Computed values

- AlTiB4 in P6/mmm, superlattice with 1/1 periodicity: PET-MAD-S 1.6 (machine-learned potential) bulk modulus 197 GPa
- Ga2CoMgBa in P4/mmm: r2SCAN bulk modulus 62 GPa
- Ni2Co2Nb3Ta in Cm, superlattice with 2/2 periodicity: SevenNet-l3i5 (machine-learned potential) bulk modulus 228 GPa
- PtPdV in Pmmm, superlattice with 1/1 periodicity: HSE06 bulk modulus 248 GPa
- Nb2SeS in Pmm2, superlattice with 1/1 periodicity: SOGGA bulk modulus 181 GPa
- Heusler AlNi2Ta: EAM (force field) bulk modulus 128 GPa
- GaInP2 in P3m1, superlattice with 3/3 periodicity: MACE-MPA-0+D3(BJ) (machine-learned potential) bulk modulus 74 GPa
- Ni6MoNb in P-3m1, superlattice with 2/2 periodicity: SevenNet-l3i5 (machine-learned potential) bulk modulus 210 GPa
- NiCoWMo in P4/mmm, superlattice with 2/2 periodicity: SevenNet-l3i5 (machine-learned potential) bulk modulus 265 GPa
- RuFeLa2Ge2 in P21/m, superlattice with 2/2 periodicity: PBEsol bulk modulus 77 GPa
- V2BiInO8 in I-4, superlattice with 1/1 periodicity: SevenNet-0+D3(BJ) (machine-learned potential) bulk modulus 139 GPa
- VGeO2 in R-3m: PET-OMat-S (machine-learned potential) bulk modulus 124 GPa
- Ti4SnSb in P-3m1, 2 + 2 superlattice: SevenNet-0 (machine-learned potential) bulk modulus 110 GPa
- WVLa2N4 in Pmmm, superlattice with 3/3 periodicity: PBEsol bulk modulus 193 GPa
- 3R-NbS2: rev-vdW-DF2 bulk modulus 54 GPa [observed: bulk modulus 57 GPa (3-layer polytype, powder X-ray diffraction in a diamond anvil cell to 14 GPa)]
- Ba2H2O2BrCl in P3m1, 1 + 1 superlattice: MACE-MPA-0 (machine-learned potential) bulk modulus 29 GPa
- Pd2Pt2Mo in C2/m: EAM (force field) bulk modulus 215 GPa
- TiCr2Te2Se2 in P21/m, superlattice with 2/2 periodicity: PET-OMat-S (machine-learned potential) bulk modulus 48 GPa
- Cu2Zr2SiGeP2 in P21/m, superlattice with 2/2 periodicity: PET-OMAD-S (machine-learned potential) bulk modulus 134 GPa
- ZnMgO2 in P3m1, superlattice with 2/2 periodicity: PET-OMat-S+D3(BJ) (machine-learned potential) bulk modulus 125 GPa
- RhW in Pmma: PET-OMat-S (machine-learned potential) bulk modulus 274 GPa
- Mg4Ru2CuAg in P4/mmm, 1 + 1 superlattice: PBEsol bulk modulus 106 GPa
- MnWTa2 in P4/mmm: SevenNet-0 (machine-learned potential) bulk modulus 234 GPa
- Nb2LuYO8 in C2, superlattice with 1/1 periodicity: MACE-MPA-0+D3(BJ) (machine-learned potential) bulk modulus 153 GPa